Calculated properties

* skutterudite cobalt triphosphide, copper interstitial: r2SCAN Cu binding energy (one added atom) -2.06 eV, V(host + one Cu atom) − V(host) 4.0 Å³, net spin moment change of the simulation cell after inserting one copper atom 0.80 μB
* Ti2HfN4 (Cmcm, No. 63): r2SCANh cell volume per atom 10.2 Å³/atom
* Mn2BaP2 (I4/mmm, No. 139): r2SCAN surface energy of the most stable facet and termination 0.70 J m⁻²
* AlIn15Te8S16 (Cm, No. 8): HSEsol ΔE_f -0.61 eV atom⁻¹
* Ti7Pb16GeO32 (Cm, No. 8): r2SCANh magnetization M 0.00 μB/atom
* Ba3In4O9 (R32): HSE06 calculated E_g 3.08 eV
* SnZn15Si8O32 (P1, No. 1): r2SCANh calculated E_g (with SOC) 2.44 eV, volumetric mass density 4.31 g/cc, energy relative to the most stable decomposition products 48 meV per atom
* Nb2Cu3O8 (P-1, No. 2): r2SCANh calculated E_g 2.57 eV; vs experimental value: Nb2Cu3O8 (P-1): band gap = 2.5 eV (film, 145 nm, 295 K, UV-vis absorption edge)